Calculated properties

compound & symmetry & system & theory & result & expt. \\
\hline
body-centered cubic tantalum & - & - & HSEsol & total magnetic moment per atom 0.00 Bohr magnetons per atom & - \\
lawrencite (FeCl2) & R-3m & - & PBE0 & spin moment at the Fe site 3.62 μ_B & ordered moment = 4.4 μB (hexagonal, for Fe, neutron diffraction) \\
CaFeSi2O6 & C2/c & - & HSE06+D3 & bulk modulus B 122 GPa & bulk modulus = 120 GPa (hedenbergite, single crystal, 298 K, adiabatic) \\
sulvanite-type copper niobium selenide & - & on the r2SCAN structure & HSE06 & calculated VBM–CBM gap 2.20 eV & band gap = 2.17 eV (powder, diffuse reflectance edge) \\
α-aluminum oxide & - & - & HSE06 & ε(0) 10.0 & static permittivity = 9.5 (α, ceramic, approximate) \\
ZrSnS3 & Pnma & - & revPBE+D3 & calculated smallest direct gap 0.68 eV & band gap = 1.16 eV (powder, optical measurement) \\
M-type hexaferrite SrFe12O19 & - & - & r2SCAN+D4 & volume per atom 10.6 Å3/atom & volume = 10.39 Å³/atom (diffraction) \\
ytterbium hexaboride & Pm-3m & - & LDA & lattice constant a 4.058 angstrom & a = 4.13 Å (D2_1 (CaB6 type)) \\